{"compound": "Sc3O", "space_group": "P63/mcm", "method": "r2SCAN", "bulk modulus [GPa]": 87}
{"compound": "Sc3ZrC3", "space_group": "I4132", "system": "point defect H_i", "method": "r2SCAN", "binding energy of one added H atom [eV]": 1.32, "volume that one added H atom takes up [Å³]": -2.3, "change of the cell's net moment with one H atom added [μB]": -0.99}
{"compound": "Hf11N12(0001) surface", "space_group": "R-3m", "method": "r2SCAN", "work function [eV]": 5.94}
{"compound": "Pd6Zn2B", "space_group": "I4/m", "method": "r2SCAN", "magnetic moment [μB/atom]": 0.00}
{"compound": "LiCa7Mg16F48", "space_group": "P2", "method": "r²SCAN0", "formation energy [eV/atom]": -3.92}
{"compound": "Sc18Hf4Zn41", "space_group": "P3", "method": "r2SCAN", "magnetic moment [μB/atom]": 0.00}
{"compound": "nickel dichromate (NiCr2O7)", "space_group": "P21", "method": "r²SCAN+U", "largest atomic moment [μB]": 1.67, "magnetisation [T]": 0.00, "lead of parallel spins over the best other order [meV per magnetic atom]": -2}
{"compound": "Sc2B3C", "space_group": "Cmcm", "system": "(101) surface", "method": "r2SCAN", "surface energy [J/m2]": 1.94}
{"compound": "CaY12Zr2MoO24", "space_group": "P-1", "method": "r2SCAN", "remark": "the magnetic order is undecided", "magnetic moment [μB/atom]": 0.10}
{"compound": "neodymium iridate (Nd2Ir2O7)", "space_group": "Cmc21", "system": "(111) slab", "method": "r2SCAN", "remark": "perhaps lowered by a distortion", "surface energy [J/m2]": 0.96}
{"compound": "AcTc2Ge2", "space_group": "I4/mmm", "method": "r2SCAN", "bulk modulus [GPa]": 105}
{"compound": "Li2In", "space_group": "P6/mmm", "system": "compare: structure", "method": "RPBE against the same structure", "energy in RPBE above the lower structure in its try's report [meV per atom]": 23}
{"compound": "c-hafnium(IV) nitride", "method": "r2SCAN", "density [g/cm³]": 13.09, "energy above competing phases [meV/atom]": 79, "cohesive energy [eV/atom]": 7.30, "experimental value": "density 13.06 g/cm³ (cubic (c-Hf3N4))"}
{"compound": "Ag8GeS6", "space_group": "Pna21", "method": "HSE06", "volume [Å³/atom]": 20.6, "experimental value": "volume 19.99 Å³/atom (diffraction)"}
{"compound": "GdHf6TaO16", "space_group": "P1", "method": "HSEsol", "remark": "the magnetic order is undecided", "largest atomic moment [μB]": 6.83, "magnetisation [T]": 0.30, "lead of parallel spins over the best other order [meV per magnetic atom]": 0.0}
{"compound": "Cu2Ga2SeS3(110) surface", "space_group": "C2", "method": "r2SCAN", "surface energy [J/m2]": 0.53}